* O<sub>48</sub>Pm<sub>15</sub>ScSe<sub>8</sub> in P1, No. 1: r²SCAN volumetric mass density 6.48 g/cm^3, energy relative to the most stable decomposition products 59 meV per atom
* Sc-Co-Ir compound Sc<sub>2</sub>Co<sub>3</sub>Ir in P6<sub>3</sub>/mmc, No. 194: r²SCAN volumetric mass density 8.84 g/cm^3, energy relative to the most stable decomposition products 26 meV per atom, energy of cohesion 5.38 eV per atom, Fermi-level density of states 0.49 per eV per atom
* AgCuIn2S4 in I-4: r²SCAN+rVV10 cell volume per atom 23 Å³ per atom
* Sc-Zn-In compound ScZnIn<sub>2</sub> in P4/mmm, No. 123: r²SCAN+rVV10 cell volume per atom 20 Å³ per atom
* NaAgF<sub>4</sub> (sodium silver fluoride) in I4/mcm, No. 140: r²SCAN+rVV10 cell volume per atom 13 Å³ per atom [experiment: volume = 13.50 Å³/atom (diffraction)]
* CdV2O6 in Pnma: r²SCAN cell volume per atom 11 Å³ per atom [experiment: CdV2O6 (C2/m): volume = 12.01 Å³/atom (diffraction)]
* Ca-Cu-Al compound CaCu<sub>4</sub>Al<sub>6</sub> in P-6m2, No. 187: r²SCAN E<sub>form</sub> -0.3 eV per atom
* OTeZr in P4/nmm, No. 129: r²SCAN+rVV10 (remark: no self-trapped carrier was found) stabilization energy due to electron self-trapping 0.00 eV, self-trapping energy E<sub>ST</sub> of an electron polaron on a metal or metalloid atom 0.00 eV
* Y<sub>2</sub>PtSe (yttrium platinum selenide) in Cmcm, No. 63, (010) face: r²SCAN+rVV10 surface energy per unit area 0.6 J/m^2
* ZnTiNb<sub>2</sub>O<sub>8</sub> (zinc titanium niobium oxide) in C2/c, No. 15: r²SCAN+rVV10 m*<sub>DOS</sub>,e 5.26 m0, hole DOS mass 5.09 m0, smallest vertical gap to the next band up among states near the conduction band edge 0.00 eV, m*<sub>e</sub> along the lightest axis 2.20 m0, effective electron mass m<sub>n</sub>* in the direction of largest mass 6.60 m0, magnitude of the exchange splitting of the conduction band edge 0.00 eV
* K2ZnS2 in Ibam: derived from HSE06, and from the study of self-trapping (r²SCAN, with the carrier's self-interaction removed), with any spin-orbit correction calculated conduction band minimum relative to the small hole polaron level, with any spin-orbit correction to E<sub>g</sub> 2.77 eV
* Ba2LaO3 in Immm, interstitial N: r²SCAN (remark: with the framework broken) single-atom nitrogen binding energy in the host -0.04 eV
* Cd<sub>3</sub>Ta<sub>2</sub>O<sub>8</sub> (cadmium tantalum oxide) in C2/c, No. 15: r²SCAN cell volume per atom 14 Å³ per atom
* Gd-Ni-Ga compound GdNi<sub>2</sub>Ga in Pna2<sub>1</sub>, No. 33: r²SCAN E<sub>form</sub> -0.5 eV per atom
* ordered Ba<sub>0.25</sub>Sr<sub>0.75</sub>O in Pm-3m, No. 221: HSE calculated direct gap E<sub>g</sub>^dir 3.93 eV
* Sc2ZnN in P4/nmm: r²SCAN E<sub>form</sub> -1.1 eV per atom
* Zr<sub>2</sub>TlC (zirconium thallium carbide) in P6<sub>3</sub>/mmc, No. 194: r²SCAN incompressibility 125 GPa
* Sr7Cu8MgO16 in C2/m: HSEsol E<sub>form</sub> -1.8 eV per atom
* 6H-perovskite Ba<sub>3</sub>NiO<sub>9</sub>Ru<sub>2</sub>, neutral oxygen vacancy (V<sub>O</sub>), under oxygen-rich conditions: r²SCAN ΔE<sub>f</sub> 3.6 eV
* Fe4RhGa2 in R-3m, (01-12) surface: r²SCAN work function φ 4.0 eV
* perovskite-type CdO<sub>3</sub>V, (121) face: r²SCAN non-dissociative H<sub>2</sub> adsorption energy with the r2SCAN functional -0.10 eV
* Cu16Zn7CrSn8S32 in C2: HSEsol cell volume per atom 20 Å³ per atom
* perovskite CaO<sub>3</sub>Sn: a hybrid's calculation of manganese's light (HSE06 ΔSCF on r²SCAN+U's structure, scaled to measurement) luminescence energy of divalent manganese 2.045 eV
* BCsF<sub>4</sub> in Pnma, No. 62: r²SCAN+rVV10 incompressibility 20 GPa